| formula | space group | system | functional | remark | result | measured |
|---|---|---|---|---|---|---|
| Ag2NiSn | P4/nmm | - | DFT (PBEsol) | - | V/N 16 Å³/atom | - |
| ordered CuGa0.5Al0.5Se2 | No. 82 | -1.5% axial strain in the [001] direction | MACE-MPA-0 (machine-learned potential) | - | E(ε) − E(0) 0.663 meV per atom; tension-positive uniaxial stress -0.613 GPa | - |
| ordered W0.25Mo0.75SSe | No. 156 | +2.4% (0001) biaxial strain | PET-OMat-S+D3(BJ) (machine-learned potential) | - | E(ε) − E(0) 15.58 meV per atom; average in-plane stress (tensile positive) 5.428 GPa | - |
| MgSn5O6 | No. 8 | at 6 GPa | r²SCAN+D3(BJ) | - | unit-cell parameter a 10.16 Å; lattice parameter b 5.274 Å; unit cell dimension c 6.862 Å; density 6.530 g/cm^3; average distance from each atom to its closest neighbor 2.089 Å; smallest first-neighbour distance of oxygen 1.978 Å | - |
| ordered PtGe0.5Si0.5 | No. 26 | uniaxially strained by +1.6% along [100], zero transverse strain | WC | - | electronic density of states near the Fermi level (within about 0.2 eV) 0.239 states/eV per atom | - |
| YSc3In2N6 | Pmm2 | - | DFT (PBE) | doubtful | hole effective mass (harmonic mean over directions) 0.504 m₀ | - |
| ordered Mg0.5Cd0.5Ga0.5Al1.5O4 | No. 160 | - | DFT (PBE) | - | hole effective mass (harmonic mean over directions) 1.191 m₀ | - |
| HfNbCN | No. 123 | +1.5% biaxial strain in (001), no Poisson relaxation | DFT (PBE) | - | electronic density of states near the Fermi level (within about 0.2 eV) 0.375 states/eV per atom; ⟨vF⟩ 7.599 10⁵ m/s; E(ε) − E(0) 10.83 meV per atom; average in-plane stress (tensile positive) 10.11 GPa | - |
| Ag2GeO3 (silver metagermanate) | No. 59 | - | DFT (r2SCAN) | - | calculated band gap 0.0 eV | Ag2GeO3 (phase not stated): band gap 1.8 eV |
| Sb2Si3O9 | P63/m | - | PBE+D3 | - | calculated lowest direct bandgap 4.013 eV | - |
| ScBi2AlO6 | No. 146 | - | MACE-MPA-0 (machine-learned potential) | doubtful: it relaxed to a cell whose proportions differ from the given one's by over 8% | incompressibility 24 GPa | - |
| ordered LiTa0.5Nb0.5O3 | No. 148 | uniaxially strained by +2% along [11-20], zero transverse strain | DFT (PBEsol) | - | average distance from each atom to its closest neighbor 1.990 Å; smallest first-neighbour distance of tantalum 1.983 Å; distance from tantalum to the furthest atom in its first coordination sphere 1.995 Å | - |
| ordered HgSe0.5Te0.5 | No. 156 | lattice parameters set to Cd2SeTe values | PBEsol0 | doubtful: the k-mesh, or the interpolation on it, may be too coarse | calculated band gap 0.6 eV | - |
| Ga4AsN3 | No. 215 | - | PET-OMAD-S (machine-learned potential) | - | incompressibility 133 GPa | - |
| LaRu3Si2 | No. 191 | - | PET-OMAD-S (machine-learned potential) | - | V/N 16 Å³/atom | LaRu3Si2 (P63/m): volume 16.55 Å³/atom (diffraction) |
| BaPbHf2O6 | No. 123 | - | MS2 | doubtful: it includes the strain energy of another functional's geometry | formation enthalpy -3.1 eV atom⁻¹ | - |
| In3PAs2 | P3m1 | +1.5% biaxial strain in the (0001) plane | RPBE | - | E(ε) − E(0) 4.189 meV per atom; average in-plane stress (tensile positive) 1.453 GPa | - |
| GaVC2 | R3m | - | MACE-MPA-0 (machine-learned potential) | - | incompressibility 163 GPa | - |
| AgHgAsS3 | No. 9 | -4.5% biaxial strain in (001), no Poisson relaxation | PET-MAD-S 1.6 (machine-learned potential) | - | E(ε) − E(0) 28.71 meV per atom; average in-plane stress (tensile positive) -4.993 GPa | - |
| SnAu | P63/mmc | - | DFT (PBEsol) | - | formation enthalpy 0.0 eV atom⁻¹ | formation enthalpy -30.5 kJ/mol (at 273 K, by metal solution calorimetry) |
| hexagonal close-packed yttrium | - | -1.5% axial strain in the [11-20] direction | DFT (r2SCAN) | - | electronic density of states near the Fermi level (within about 0.2 eV) 1.891 states/eV per atom; ⟨vF⟩ 2.746 10⁵ m/s; E(ε) − E(0) 1.669 meV per atom; tension-positive uniaxial stress -0.991 GPa | - |
| HInO2 | No. 205 | relaxed from P213 | DFT (LDA) | - | formation enthalpy -1.7 eV atom⁻¹ | - |
| TiTaGeSi3 | C222 | -3% biaxial strain in the (010) plane | DFT (r2SCAN) | - | unit-cell parameter a 4.703 Å; lattice parameter b 8.505 Å; unit cell dimension c 8.370 Å; density 7.651 g/cm^3; average distance from each atom to its closest neighbor 2.466 Å; smallest first-neighbour distance of titanium 2.499 Å | - |
| VSi6C7 | No. 160 | - | DFT (PBE) | - | formation enthalpy -0.1 eV atom⁻¹ | - |